DFT results

Crystal; Space group; System; Method; Remark; Result; expt.
monoclinic Ge3N8Si3; C2; biaxial ε_∥ = +1.5%, (001) plane; DFT-PBEsol; -; electron effective mass 0.35 electron masses; -
trigonal Hf3Se5Te; P3m1; -; r2SCAN+D3(BJ); -; volume 26.0 Å³ per atom; -
Hf3S6Se2Ta; -; atomically thin sheet, biaxial strain ε_∥ = +1.5%; DFT-PBEsol; -; "mean distance to the nearest neighbour 2.528 Å; height between the outermost atoms 3.228 Å; shortest distance from S to its first shell of neighbours 2.464 Å; longest distance from S to its first shell of neighbours 2.555 Å"; -
Ti2O3; R-3c; -; GFN1-xTB (tight binding); -; lowest optical phonon at the zone centre (negative if imaginary) 150.6 cm⁻¹; -
rhombohedral diiron trioxide (Fe2O3); R-3c; uniaxial strain ∥ [11-20]: +2%, transverse dimensions constant; DFT-PBE; -; magnetic moment 0.40 μB per atom; unstrained Fe2O3 (α (hematite), R-3c): saturation moment per atom 0.002 μB (in a saturating field, along perpendicular to [111], weak ferromagnetic moment of canted antiferromagnet)
K5AuCS; R3m; -; PBE+D3(BJ); -; volume 36.2 Å³ per atom; -
Pb2Sn4S3Se3; P2/m; -0.8% biaxial strain in the (001) plane; MACE-MPA-0 (machine-learned potential); -; "energy relative to the unstrained cell 0.584 meV/atom; mean in-plane stress, positive in tension -0.427 GPa"; -
orthorhombic thallium monochloride (TlCl); Cmcm; biaxial ε_∥ = +0.5%, (100) plane; HSE06@PBE; -; computed band gap 2.93 eV; unstrained TlCl (cubic, Pm-3m): band gap 3.2 eV
T′-phase samarium copper oxide; -; in the unit cell of Pr2CuO4; DFT-PBEsol; -; "density of states within about 0.2 eV of the Fermi level 1.659 states/eV per atom; spin polarisation near the Fermi level 95.02 %; largest spin moment on one atom 4.973 μB"; unstrained Sm2CuO4 (I4/mmm): ordered moment 0.37 μB (for Sm, roughly, by neutron diffraction)
CdHgZn2Te4; P3m1; -; DFT-PBE; -; electron effective mass 0.04 electron masses; -
monoclinic IIn4O4P; C2/m; in the unit cell of Bi4PO4I; DFT-r2SCAN; -; density of states within about 0.2 eV of the Fermi level 0.229 states/eV per atom; -
Fe2STe; -; atomically thin sheet; MACE-MPA-0 (machine-learned potential); -; formation energy -0.25 eV per atom; -
monoclinic CGe2Si2Sn; Cm; biaxial ε_∥ = +2.4%, (001) plane; DFT-PBE; doubtful; density of states within about 0.2 eV of the Fermi level 0.147 states/eV per atom; -
tetragonal AlGaP2; P-4m2; -; r2SCAN+rVV10; -; bulk modulus 91 GPa; -
orthorhombic O8SiSnTi2; Cmm2; -; DFT-PBEsol; -; volume 10.1 Å³ per atom; -
orthorhombic AgCdO4V; Pnma; -3.6% uniaxial deformation along [001]; LAK; -; computed smallest direct gap 2.509 eV; -